Computed values

Within DD-r2SCANH, AlGaN2 [P-4m2] (3 + 3 superlattice) is found to have a computed VBM–CBM gap of 4.50 eV.

monoclinic Hf2ZrTi3N6 [No. 12] (uniaxial [100] strain of +1.6%) was studied in HSE, where its computed VBM–CBM gap equals 0.00 eV.

Within HSE, tetragonal ordered Mg0.8Cd0.2Te [No. 119] is found to have a computed VBM–CBM gap of 2.80 eV.

trigonal Zn2SCl2 [No. 164] was studied in PBE0, where its computed VBM–CBM gap equals 3.24 eV.

Within DD-r2SCANH, zinc-blende beryllium selenide ((001) biaxial strain, ε = +1.5%) is found to have a computed VBM–CBM gap of 3.83 eV. In experiments on unstrained BeSe (F-43m), the band gap is 4.0 eV.

Within PBEsol+DMFT, trigonal ordered VTe0.5Se1.5 [No. 164] is found to have a computed VBM–CBM gap of 0.00 eV.

Within OFR2, tetragonal ordered Mg0.5Zn0.5O [No. 123] is found to have a computed VBM–CBM gap of 1.64 eV. In the lab, Mg0.5Zn0.5O (alloy, P63mc) shows a band gap of 4.5 eV (film).

Within optB86b-vdW, orthorhombic V6Pd2CuAu [No. 38] (uniaxially strained by -3% along [001], zero transverse strain) is found to have a computed VBM–CBM gap of 0.00 eV.

hexagonal magnesium boron nitride ((0001) biaxial strain, ε = +1.5%) was studied in HSE, where its computed VBM–CBM gap equals 2.41 eV.

Within rSCAN, MgMn4Sn [F-43m] is found to have a computed VBM–CBM gap of 0.00 eV.

Within HSE, triclinic KBr3 (potassium tribromide) [No. 2] is found to have a computed VBM–CBM gap of 2.70 eV.

Within LDA, monoclinic Al2Ga2GeSb2Te [No. 5] is found to have a computed VBM–CBM gap of 0.65 eV.